First-principles data

Within DFT (r2SCAN), a La4Zn2O(001) slab in I4/mmm, No. 139 is found to have a ΔE_ads of undissociated H2 at the r²SCAN level of -0.10 eV. Within the RPA on formation and cohesion (on r2SCAN's orbitals), In4SbTe3 in I4/mmm, No. 139 is found to have a RPA formation energy of -0.30 eV per atom and a cohesive energy E_coh from ACFDT-RPA of 2.70 eV per atom. Mg2Pt3Si in R-3m, No. 166 was studied in DFT (r2SCAN), where its incompressibility equals 166 GPa. Ga2Ti5N3 in R-3m, No. 166 (partner: Cu(111), face: (0 0 1)) was studied in a learned potential, on a structure that it relaxed and DFT didn't, where its interfacial work of adhesion to (111)-oriented copper, with both relaxation and energies from an ML potential rather than DFT equals 4.03 J/m^2. Zn4Cr3Mo(P2O7)4 in P1, No. 1 was studied in r2SCAN+U, where its G-modulus equals 48 GPa and its Young's modulus equals 127 GPa. Within HSE06 with spin-orbit coupling, MgHg2CdSe4 in I-42m, No. 121 is found to have a minimum direct gap minus fundamental gap from HSE06 with spin-orbit coupling of 0.00 eV and a spin–orbit lowering of the HSE06 gap Eg of 0.12 eV. Within hybrid DFT (HSE06), SrGeO4H2 in I-42d, No. 122 is found to have a magnetic moment per atom of 0.0 Bohr magnetons per atom. Tl2Se2S in Cmc2_1, No. 36 was studied in r2SCAN+rVV10, where its magnetic moment per atom equals 0.0 Bohr magnetons per atom. Within r2SCAN+rVV10, a K2Sn2S3(010) slab in P2_1/c, No. 14 is found to have a surface energy σ of 0.3 J/m^2. a NdIr2Zn9(210) slab in I4_1/amd, No. 141 was studied in DFT (r2SCAN), where its electron work function equals 4.1 eV. TbSbTe3 in R3m, No. 160 was studied in r2SCAN+rVV10, where its E_form equals -0.9 eV per atom. Within DD-RSH-CAM with spin-orbit coupling, Ba2ZnN2 in I4/mmm is found to have a calculated excess of the smallest direct bandgap over the fundamental bandgap at the DD-RSH-CAM level of 0.11 eV. Within r2SCAN+D4, ThOSe in P4/nmm, No. 129 is found to have an incompressibility of 129 GPa. TiAl2 in Cmmm, No. 65 was studied in DFT (r2SCAN), where its mean atomic volume equals 16 Å³/atom. Experiment gives it a volume of 16.09 Å³/atom (diffraction). Within r2SCAN+rVV10, a Pr12Si5Se28(100) slab in P1, No. 1 is found to have a surface energy σ of 0.7 J/m^2. The Cu interstitial (Cu_i) in sinoite (Si2ON2) was studied in r2SCAN, against HSE06's band edges, where its donor ionisation energy (EC − ED) equals 1.94 eV, its acceptor ionization energy ΔEA from the valence band edge equals 4.67 eV and its trap depth of the deepest defect level, relative to the nearest band edge equals 1.94 eV. Tl3BiCl6 in P4_2/m, No. 84 was studied in r2SCAN+rVV10, where its E_form equals -1.3 eV per atom. The C interstitial (C_i) in WMo3 in Fm-3m, No. 225 was studied in DFT (r2SCAN) (remark: sensitive to the k-mesh), where its binding energy (BE) of one additional C atom equals -1.61 eV. Ta on the Hf site (TaHf) in Hf3ZrO8 in P1, No. 1 was studied in the study of a defect in HSE06 (with r2SCAN's lattice and size correction), where its EC − ED (HSE06) equals 1.23 eV, its HSE06 defect acceptor level above the VBM equals 5.05 eV and its depth of the deepest CTL from the closest band edge (HSE06 hybrid functional) equals 1.23 eV. Within r2SCAN+rVV10, InNb3O9 in Cc, No. 9 is found to have a mean atomic volume of 12 Å³/atom. Ag40GaSb7S32 in Cm was studied in r2SCANh, where its calculated energy gap equals 1.6 eV. a CuMg2V2O8(001) slab in P2_1/c, No. 14 was studied in r2SCAN+U+rVV10, where its surface energy σ equals 1.1 J/m^2. Within r2SCAN+rVV10, a Sr8Sb4OF2(112) slab in I4/mmm, No. 139 is found to have a surface energy σ of 0.7 J/m^2. Within DFT (r2SCAN), a V2MnCo3Ga2(111) slab in Pn-3m, No. 224 is found to have a surface energy σ of 2.7 J/m^2. Within r2SCAN with the RPA's correction, Mn2Al in I4/mmm, No. 139 is found to have a RPA-corrected average energy of a set of vacancies of 1.78 eV. a MnGaAl2(101) slab in I4/mmm, No. 139 was studied in DFT (r2SCAN), where its electron work function equals 4.3 eV. TiNb3O6 in R-3, No. 148 was studied in r2SCAN+rVV10, where its magnetic moment per atom equals 0.0 Bohr magnetons per atom. Within DFT (r2SCAN), Ba2LaO3 in Immm is found to have a G-modulus of 45 GPa and a Young's modulus of 115 GPa. ZnFeSi2O6 in C2/c, No. 15 was studied in r2SCAN+U+rVV10, where its D_calc equals 4.07 g/cm³ and its energy above the convex hull of competing phases equals 9 meV/atom. Y2Pt5Ge3 in Ibam, No. 72 was studied in DFT (r2SCAN), where its magnetic moment per atom equals 0.0 Bohr magnetons per atom. Within DFT (r2SCAN), Mo4N3 in Imm2 is found to have an E_form of -0.5 eV per atom. Within DFT (r2SCAN), a K2Si4O9(011) slab in P-1, No. 2 is found to have a valence band maximum below the vacuum level of 4.6 eV.